Mn₂C (I4/mcm) by DFT (PBEsol) (remark: without LO-TO splitting) -> highest-frequency Γ mode without LO–TO splitting 506 cm-1
Al₂In₄P₃Sb₃ (P3m1) by r2SCAN meta-GGA (remark: without LO-TO splitting) -> highest-frequency Γ mode without LO–TO splitting 426 cm-1
WC-type ruthenium monoboride, (112̄0)-plane biaxial strain: +3.6% by r2SCAN meta-GGA (remark: without LO-TO splitting) -> highest-frequency Γ mode without LO–TO splitting 493 cm-1
PdBaP (P6₃/mmc) by DFT (PBEsol) (remark: without LO-TO splitting) -> highest-frequency Γ mode without LO–TO splitting 284 cm-1
MnRb₂I₅Br (I4mm) by DFT (PBEsol) (remark: without LO-TO splitting) -> highest-frequency Γ mode without LO–TO splitting 242 cm-1
HgTlGaSnBr4 (Cm) by r2SCAN meta-GGA (remark: without LO-TO splitting) -> highest-frequency Γ mode without LO–TO splitting 132 cm-1
CsAlF4 (P4/mmm), on the lattice of RbAlF4 by r2SCAN meta-GGA (remark: without LO-TO splitting) -> highest-frequency Γ mode without LO–TO splitting 717 cm-1
RhV (Pmma), constrained to the CrRh lattice by DFT (PBEsol) (remark: without LO-TO splitting) -> highest-frequency Γ mode without LO–TO splitting 306 cm-1
ordered Mg₀.₄Hg₀.₂Zn₀.₄Te (R3m), at 1 GPa by r2SCAN meta-GGA (remark: without LO-TO splitting) -> highest-frequency Γ mode without LO–TO splitting 292 cm-1
ZnMnLa₆N₂ (I4/mmm), (110)-plane biaxial strain: +2.4% by r2SCAN meta-GGA (remark: doubtful: the cell isn't fully relaxed; without LO-TO splitting) -> highest-frequency Γ mode without LO–TO splitting 307 cm-1
rutile titanium dioxide by DFT (PBEsol) (remark: without LO-TO splitting) -> highest-frequency Γ mode without LO–TO splitting 795 cm-1; vs observed: highest zone-centre phonon = 826 cm⁻¹ (rutile, Raman)
In₂CdCu₂Se₃S₂ (Cm) by DFT (PBEsol) (remark: without LO-TO splitting) -> highest-frequency Γ mode without LO–TO splitting 317 cm-1
SnIrNiTi (I4̄m2) by HISS (remark: without LO-TO splitting) -> highest-frequency Γ mode without LO–TO splitting 260 cm-1
2H-tantalum diselenide, uniaxial [11̄00] strain of -0.8% by HSE06+D3(BJ) (remark: without LO-TO splitting) -> highest-frequency Γ mode without LO–TO splitting 287 cm-1
Cd6ZnS2Se5 (R3m) by r2SCAN meta-GGA (remark: without LO-TO splitting) -> highest-frequency Γ mode without LO–TO splitting 291 cm-1
tetradymite-type Sb₂SeTe₂ (R3̄m), at 2 GPa by PBEsol+D3(BJ)-ATM (remark: without LO-TO splitting) -> highest-frequency Γ mode without LO–TO splitting 186 cm-1; vs observed: Sb2SeTe2 (rhombohedral tetradymite-type, R-3m) at ambient pressure: highest zone-centre phonon = 168 cm⁻¹ (300 K, polarised micro-Raman)